Simulation summary

| compound | symmetry | method | remark | formation energy [eV per atom] | observed |
|---|---|---|---|---|---|
| orthorhombic BiPb2ScO6 | Amm2, no. 38 | LAK | - | -1.86 | - |
| tetragonal V4TiSi3 | I4/mcm, no. 140 | revTPSS | - | -0.65 | - |
| α-Ta2C | P-3m1 | DFT-PBE | - | -0.65 | formation enthalpy = -200.4 kJ/mol (powder, 298 K, torsion-effusion CO equilibrium pressures at 1740-1900 K) |
| orthorhombic Ni5Pt4Fe3 | Pmmm, no. 47 | DFT (LDA) | doubtful: it includes the strain energy of another functional's geometry | -0.12 | - |